| formula | space group | case | theory | remark | theoretical min. direct gap [eV] | experiment |
|---|---|---|---|---|---|---|
| InGa2As3 | Imm2 | (100) surface, 8.1 Å film | HSE06@PBE | - | 1.764 | - |
| orthorhombic ZrSrO3 | Pnma | (001) surface, t_film = 8.6 Å | r2SCAN | - | 4.036 | - |
| cadmium chloride CdCl2 | R-3m | - | r2SCAN+rVV10 | - | 4.258 | band gap = 6.4 eV (single crystal, near-normal-incidence reflectance) |
| Al2GaP2As | P3m1 | - | HSE06@PBE | - | 2.393 | - |
| niobium oxide Nb2O5 | P21/m | - | HSE06@PBE | - | 4.819 | Nb2O5 (orthorhombic, Pbam): band gap = 3.5 eV |
| Ca2NH | P-3m1 | (10-10) surface, t_film = 9.0 Å | HSE06@PBE | - | 2.187 | - |
| ZnHgSeTe | R3m | (11-20) surface, t_film = 8.6 Å | revPBE | - | 1.320 | - |
| lead tin sulfide PbSnS2 | R-3m | (10-10) surface, t_film = 8.3 Å | PBE | - | 0.550 | - |
| Sn2CGe | R3m | (11-20) surface, 7.8 Å film | revPBE | - | 0.355 | - |
| MgBi2O6 | P42/mnm | (100) surface, 7.3 Å film | LDA | - | 0.776 | bulk MgBi2O6 (trirutile, P42/mnm): band gap = 1.66 eV (powder, UV-Vis diffuse reflectance) |
| ScInN2 | P4/mmm | (110) surface, 11.4 Å film | HSE06 | - | 1.634 | - |
| mercury zinc sulfide HgZnS2 | P3m1 | (11-20) surface, t_film = 3.9 Å | LDA | - | 2.604 | - |
| intermetallic KMgBi | P4/nmm | (100) surface, t_film = 12.2 Å | HSE06@PBE | - | 0.896 | bulk KMgBi (P4/nmm): band gap = 0.02 eV (single crystal, 5.2 K, scanning tunnelling spectroscopy) |
| hafnium titanium oxide HfTiO4 | Pc | (010) surface, t_film = 10.0 Å | vdW-DF-cx | - | 2.955 | - |
| tin bismuth indium telluride SnBiInTe4 | R3m | atomically thin sheet, 1-layer | LDA | - | 0.633 | - |
| CdSnO3 | - | (0001) film, about 15 Å thick (on the ordered crystal's own axes), with Mg for the outermost Cd | HSE06@PBE | - | 3.304 | - |
| Ga2PAs | C2/m | - | PBE+D3(BJ) | - | 0.709 | GaP0.5As0.5 (alloy, F-43m): smallest direct gap = 2.04 eV (polycrystal, 1e+17 carriers per cm³, 300 K, electroreflectance) |
| 2H-MoTe2 | P63/mmc | atomically thin sheet, 1-layer | LDA | - | 1.130 | MoTe2 (P63/mmc): smallest direct gap = 1.06 eV (roughly, as the A exciton's energy, at an unstated temperature, by spectroscopic ellipsometry, on exfoliated multilayer flakes) |
| HgGeSe2 | Pmn21 | (100) surface, t_film = 7.8 Å | r2SCAN | - | 0.630 | - |
| Al2AsBi | R3m | (11-20) surface, t_film = 8.4 Å | HSE06 | - | 1.652 | - |
| indium gallium selenide InGaSe2 | Pm | atomically thin sheet, 2L | PBE+D3(BJ) | - | 1.214 | - |
| γ-AlH3 | - | (010) surface, t_film = 7.3 Å | HSE06+D3(BJ) | doubtful: the cells may differ in a second way, such as a distortion that only some of them made, so their differences needn't come from the stated change | 3.842 | bulk AlH3 (R-3c): optical gap = 3.72 eV (powder, UV-vis diffuse reflectance absorption edge) |
| wurtzite GeC | P63mc | - | revTPSS | - | 2.861 | - |
| Sc2InAl3N6 | P31m | (10-10) surface, 14.8 Å film | PBE | - | 2.138 | - |
| stishovite (SiO2) | - | (100) surface, t_film = 6.3 Å | HSE06@PBE | - | 6.539 | bulk SiO2 (P42/mnm): optical gap = 8.75 eV (single crystal, 290 K, optical absorption threshold) |
| Al4GaP3As2 | Imm2 | (100) surface, t_film = 4.0 Å | HSE06@PBE | - | 2.846 | - |
| CaH2 | Fm-3m | (110) surface, 5.7 Å film | PBEsol | - | 1.278 | - |
| indium gallium selenide In3GaSe4 | P21/m | atomically thin sheet, 2L | PBEsol+D3 | - | 1.103 | - |
| Bi2Sb2S3Te3 | Cm | atomically thin sheet, 2L | HSE06 | - | 0.806 | - |
| PbSiC2 | R3m | (11-20) surface, t_film = 6.8 Å | PBE | - | 0.256 | - |
| cesium iodide CsI | - | film with its surfaces parallel to the (001) planes, ≈12 Å thick, Cs → Rb substitution at the outermost Cs sites | HSE06@PBE | - | 4.633 | - |
| Al2TeSe | R3m | atomically thin sheet, 3L | HSE06@PBE | - | 2.311 | - |